Simulation summary

Heusler LuPd2In (Fm-3m) by DFT (r2SCAN) → volume per atom 18.5 Å3/atom
KAgO2 (Cmcm) by DFT (r2SCAN) → volume per atom 18.7 Å3/atom
Na14Bi5 (I4/m) by DFT (r2SCAN) → magnetization M 0.00 Bohr magnetons per atom
Hf5Ni8Ir2Pt5 (P4/mmm) by DFT (r2SCAN) → shear modulus 111 GPa, Young's modulus 286 GPa
GdAl2 (P63/mmc) by DFT (r2SCAN) (remark: the magnetic order is undecided) → magnetization M 0.00 Bohr magnetons per atom [lab value: GdAl2 (MgCu2 type, Fd-3m): saturation moment per atom 2.37 μB (single crystal, 4.2 K, induction magnetometry)]
Pd3Ge (I4/mcm) by DFT (r2SCAN) → calculated electronic band gap 0.00 eV
Mg4SnP4 (P-43m) by DFT (r2SCAN) → magnetization M 0.00 Bohr magnetons per atom
CuFeO(PO4) (C2/c), transition: Néel by r²SCAN linear response, Monte Carlo → linear-response Néel temperature TN 249 K
CaAl2Se4 (Fd-3m) by DFT (r2SCAN) → bulk modulus 62 GPa
BaAlF5 (barium pentafluoroaluminate) (Cmcm) by DFT (r2SCAN) → magnetization M 0.00 Bohr magnetons per atom
Sr2WO5 (C2/m) by DFT (r2SCAN) → −ΔE_rxn for CO2 uptake 2.01 eV per molecule, first-step CO2 uptake by mass 10.0 %
VPtB (Cmcm) by DFT (r2SCAN) → ρ 12.70 g cm⁻³, cohesive energy per atom 6.18 eV/atom, DOS at EF 0.578 per eV per atom
In5S8 (F-43m) by DFT (r2SCAN) → volume per atom 23.9 Å3/atom
CaYHfB6 (P6mm) by DFT (r2SCAN) → ρ 6.05 g cm⁻³, energy above the lowest-energy combination of other phases 84 meV/atom, cohesive energy per atom 6.16 eV/atom, DOS at EF 0.23 per eV per atom
MgSiO3 (Pbcn) by G0W0 with the Bethe-Salpeter equation (from r²SCAN) → calculated optical band gap (G0W0-BSE) 7.55 eV, lowest direct excitonic transition energy from G₀W₀ and the Bethe–Salpeter equation 7.55 eV, calculated Eb of the optical-gap exciton 0.75 eV [lab value: MgSiO3 (enstatite, Pbca): band gap 8.8 eV (300 K, normal-incidence specular reflectance)]
BaICl (P63/mmc) by HSE06+D3 → formation enthalpy -2.46 eV/atom
TiAs2 (Pnma) by derived from the RPA on formation and cohesion (on PBEsol's orbitals) → energy of formation of the compound per atom of arsenic at the RPA level -1.02 eV
Li2FeI4 (P-42m) by DFT (r2SCAN) → magnetization M 0.00 Bohr magnetons per atom
Ta4FeP (I422) by DFT (r2SCAN) → ρ 14.39 g cm⁻³, cohesive energy per atom 7.15 eV/atom, DOS at EF 0.367 per eV per atom [lab value: Ta4FeP (Nb4CoSi type, P4/mcc): density 14.45 g/cm³ (X-ray density, X-ray diffraction)]
AgVCl6 (C2/c) by r²SCAN+rVV10 → volume per atom 24.1 Å3/atom
NaLiS (P4/nmm) by PBEsol, at 300 K with vibrations → mean atomic volume at T = 300 K from the PBEsol functional with lattice vibrations 17.77 Å3/atom
CsMnO2 (Pnma) by hybrid DFT (HSE06) → magnetization M 1.00 Bohr magnetons per atom
Rb2NaInBr6 (Fm-3m) by hybrid DFT (HSE06) → calculated minimum vertical gap between the valence and conduction bands 3.13 eV
SrBe2As2 (P-3m1) by DFT-PBE → magnetization M 0.00 Bohr magnetons per atom
alpha-tungsten carbide by DFT-PBE → formation enthalpy -0.15 eV/atom [lab value: formation enthalpy -0.21 eV/atom (α, 298.15 K)]
Lu2ScBi3 (P63/mcm) by DFT (r2SCAN) → ρ 9.58 g cm⁻³, energy above the lowest-energy combination of other phases 12 meV/atom, cohesive energy per atom 4.13 eV/atom, DOS at EF 0.16 per eV per atom
CaNiAl2 (Cmcm) by DFT (r2SCAN) → formation enthalpy -0.50 eV/atom
Mn2Ta2O9 (P1) by DFT (r2SCAN) (remark: the magnetic order is undecided) → maximum magnetic moment on an individual atom 2.48 μ_B, net magnetization 0.49 T, energetic preference for ferromagnetism over the lowest-lying alternative ordering 0.0 meV per magnetic atom
NaF (sodium fluoride) (P63/mmc) by hybrid DFT (HSE06) → volume per atom 12.5 Å3/atom [lab value: NaF (Fm-3m): volume 12.44 Å³/atom (303 K, diffraction)]
CuVF7 (Cmcm) by r²SCAN+U → magnetization M 0.00 Bohr magnetons per atom
NaLi4BaSb3 (P4/mmm) by r²SCAN+rVV10 → volume per atom 23.7 Å3/atom
SrPbLuTaO6 (R3) by DD-r²SCANH with spin-orbit coupling → calculated electronic band gap 4.64 eV